First-principles data

Formula & Space group & Case & Method & Remark & Result & experimental value \\
\hline
PtPb$_2$ & I4/mcm & - & GGA-PBEsol & - & volume 23.2 Å³/atom & - \\
MgZn$_3$S$_4$ & Pm$\bar{3}$m & - & LDA & doubtful & density of states within about 0.2 eV of the Fermi level 0.114 states/eV per atom & - \\
CdMnSeTe & R3m & +2% uniaxial strain along [0001], other dimensions held & PBE+U & not the ground state & calculated band gap 0.57 eV & - \\
MnRhAsBi & P3m1 & - & SCAN & - & density of states within about 0.2 eV of the Fermi level 0.343 states/eV per atom; mean Fermi velocity 6.557 10⁵ m/s; spin polarisation near the Fermi level 46.12 %; largest spin moment on one atom 4.021 μB & - \\
NbW$_2$PdSi$_5$ & Cm & - & GGA-PBE & - & density of states within about 0.2 eV of the Fermi level 0.438 states/eV per atom & - \\
B$_4$PAsSb$_2$ & Pm & - & PET-OMat-S (machine-learned potential) & - & shear modulus (Hill average) 100.2 GPa; Young's modulus (Hill average) 233.6 GPa; Poisson's ratio (Hill average) 0.166; Vickers hardness (empirical estimate) 15.13 GPa; longitudinal speed of sound in a polycrystal 6.877 km/s; transverse speed of sound in a polycrystal 4.354 km/s & - \\
ZrTi$_4$N$_5$ & C2/m & -2% uniaxial strain along [010] & PET-OMat-S (machine-learned potential) & - & volume 10.1 Å³/atom & - \\
thallium iodide & Fm$\bar{3}$m & - & PBEsol0 & - & calculated band gap 2.98 eV & TlI (Cmcm): band gap 2.87 eV (single crystal, 2 K, polarised reflectance) \\
gallium nitride & - & two-dimensional structure & GGA-PBEsol & - & calculated smallest direct gap 2.575 eV & - \\
AlB12C2 & R-3m & - & GGA-PBEsol & doubtful & lattice constant c 12.66 Å; mean distance from the Al site to its 2 nearest neighbours 1.826 Å & a = 5.63, c = 12.29 Å (rhombohedral, hexagonal axes) \\
ordered In$_{0.25}$Ga$_{0.25}$Al$_{0.5}$N & I$\bar{4}$ & P = 5 GPa & GGA-PBEsol & - & change in volume -2.599 % & - \\
Co & Im-3m & - & revPBE & - & volume 11.4 Å³/atom & Co (Fm-3m): volume 11.17 Å³/atom (diffraction) \\
Sc$_2$InYN$_4$ & P2/m & - & HSE & - & calculated band gap 1.89 eV & - \\
NbPt2Ta3 & Pmc21 & - & PET-OMat-S (machine-learned potential) & - & volume 17.6 Å³/atom & - \\
RbFeZr$_2$O$_6$ & Amm2 & - & GGA-PBEsol & not the ground state & calculated band gap 0.61 eV & - \\
bunsenite (nickel oxide) & - & -0.75% biaxial strain in the (001) plane & TPSS & not the ground state & density of states within about 0.2 eV of the Fermi level 0.287 states/eV per atom; mean Fermi velocity 2.563 10⁵ m/s; spin polarisation near the Fermi level 18.01 %; largest spin moment on one atom 1.593 μB & unstrained NiO (rhombohedrally distorted rocksalt, antiferromagnetic, Fm-3m): ordered moment 1.9 μB (for Ni, 7.7 K, neutron powder diffraction) \\
bct tin & I4/mmm & - & PET-MAD-S 1.6 (machine-learned potential) & - & volume 27.0 Å³/atom & volume 29.51 Å³/atom (diffraction) \\
Hf2NbVO8 & Cmm2 & -2% uniaxial strain along [100] & GGA-PBEsol & - & volume 11.4 Å³/atom & - \\
AlAg$_3$ & Pm$\bar{3}$m & - & GGA-PBEsol & without LO-TO splitting & highest zone-center phonon 205 cm-1 & - \\
Pb$_6$C$_5$Ge & P3m1 & - & SevenNet-0 (machine-learned potential) & without LO-TO splitting & highest zone-center phonon 525 cm-1 & - \\
NdPd2Si2 & I4/mmm & - & WC & - & density of states within about 0.2 eV of the Fermi level 3.334 states/eV per atom; spin polarisation near the Fermi level 80.54 %; largest spin moment on one atom 3.181 μB & - \\
Mg3ZnTe4 & P-43m & - & PET-OMat-S (machine-learned potential) & - & volume 33.3 Å³/atom & - \\
PZT 50/50 & Pmm2 & +4.5% biaxial strain in the (001) plane, other dimensions held & r²SCAN & doubtful: the cells may differ in a second way, such as a distortion that only some of them made, so their differences needn't come from the stated change & calculated band gap 3.02 eV & - \\
ScInN2 & P4/mmm & - & GGA-PBE & - & volume 12.3 Å³/atom & - \\
InB5N4P2 & Amm2 & - & r²SCAN+D3(BJ) & - & volume 12.6 Å³/atom & - \\
cubic CsO$_4$Cl & F$\bar{4}$3m & +1% uniaxial strain along [110] & LDA & doubtful & hole mass (harmonic mean over directions) 2.661 m_e & - \\
HfCo$_3$C$_2$ & P6/mmm & - & GGA-PBE & - & density of states within about 0.2 eV of the Fermi level 0.655 states/eV per atom & - \\
ScB2N3 & Amm2 & on the lattice of AlB2N3 & rev-vdW-DF2 & - & mean distance to the nearest neighbour 1.475 Å; mean distance from the Sc site to its 3 nearest neighbours 1.875 Å & - \\
KLiTa$_2$O$_6$ & R3 & +3% uniaxial strain along [0001], other dimensions held & GGA-PBEsol & - & hole mass (harmonic mean over directions) 1.704 m_e; energy relative to the unstrained cell 6.622 meV/atom; uniaxial stress, positive in tension 5.907 GPa & - \\
SnHf5N8 & R-3m & -2% biaxial strain in the (0001) plane & GGA-PBE & - & lattice constant a 6.326 Å; lattice constant c 15.85 Å; density 10.19 g/cm³; mean distance to the nearest neighbour 2.100 Å; shortest distance from Hf to its first shell of neighbours 2.063 Å; longest distance from Hf to its first shell of neighbours 2.186 Å & - \\
Ga$_5$AlP$_6$ & Cm & -3% uniaxial strain along [010] & GGA-PBE & - & calculated smallest direct gap 1.594 eV & - \\
tungsten & - & - & r²SCAN & - & elastic constant C44 151.1 GPa; Poisson's ratio (Hill average) 0.286; longitudinal speed of sound in a polycrystal 5.274 km/s; transverse speed of sound in a polycrystal 2.886 km/s; elastic Debye temperature 381.0 K & C44 161 GPa (bcc, single crystal, 298 K), Poisson's ratio 0.28 (bulk), longitudinal speed of sound 5.22 km/s (ultrasonic), transverse speed of sound 2.86 km/s (298 K), Debye temperature 384 K (from elastic constants, T to 0 K) \\